Simulation summary

GaAl4As3Sb2 (No. 119) by PET-MAD-S 1.6 (machine-learned potential) -> mean atomic volume 25.4 A^3/atom
KNa2Au3P2 (No. 166) by DFT (r2SCAN) -> mean atomic volume 23.5 A^3/atom
Ta3NbCo4P4 (No. 6) by SevenNet-l3i5 (machine-learned potential) -> mean atomic volume 12.8 A^3/atom
LaScPd2 (No. 123) by r²SCAN+SOC -> mean atomic volume 21.0 A^3/atom
RuCoNi (No. 25) by DFT (PBEsol) -> mean atomic volume 11.5 A^3/atom
Ca4AuAgN2 (No. 38) by SevenNet-l3i5+D3(BJ) (machine-learned potential) -> mean atomic volume 19.4 A^3/atom
Nb2VAu2 (No. 139) by r²SCAN+SOC -> mean atomic volume 16.7 A^3/atom
Pd5SnSe2 (No. 139) by r²SCAN+D3(BJ) -> mean atomic volume 17.8 A^3/atom
Mg4SiGe3P2As6 (No. 1) by PET-OMAD-S (machine-learned potential) -> mean atomic volume 23.6 A^3/atom
CoCr2Te4 (No. 12) by DFT (r2SCAN) -> mean atomic volume 23.2 A^3/atom
Hf2CrSi2 (No. 127) by SG4 -> mean atomic volume 15.7 A^3/atom
calcium carbonate (No. 2) by r²SCAN+rVV10 -> mean atomic volume 11.7 A^3/atom [experiment: volume 11.35 Å³/atom (293 K, diffraction)]
CaMg5InGa (No. 15) by hybrid DFT (HSE06) -> mean atomic volume 23.9 A^3/atom
RbAg3Te2 (C2/m) by PET-OMat-S (machine-learned potential) -> mean atomic volume 29.7 A^3/atom [experiment: volume 28.47 Å³/atom (diffraction)]
UCoP2 (No. 129) by DFT (r2SCAN) (remark: doubtful) -> mean atomic volume 16.1 A^3/atom
BaSrMgZnN (No. 47) by hybrid DFT (HSE06) -> mean atomic volume 26.1 A^3/atom
HfRhPtIn (No. 119) by DFT (r2SCAN) -> mean atomic volume 17.0 A^3/atom
GeBiGaTe4 (No. 160) by rev-vdW-DF2 -> mean atomic volume 29.6 A^3/atom
UMoC2 (Pnma) by PET-OMat-S (machine-learned potential) -> mean atomic volume 12.5 A^3/atom [experiment: volume 12.54 Å³/atom (diffraction)]
V5W3 (No. 65) by r²SCAN+SOC -> mean atomic volume 14.2 A^3/atom
Y2Sc2Sb3Te (No. 65) by PET-OMat-S (machine-learned potential) -> mean atomic volume 27.9 A^3/atom
TlCu3Se2 (No. 12) by MACE-MPA-0 (machine-learned potential) -> mean atomic volume 20.3 A^3/atom
GdY2Ag3In3 (No. 38) by DFT (PBEsol) -> mean atomic volume 22.6 A^3/atom
Al2OSe2 (Imm2) by DFT (r2SCAN) -> mean atomic volume 23.1 A^3/atom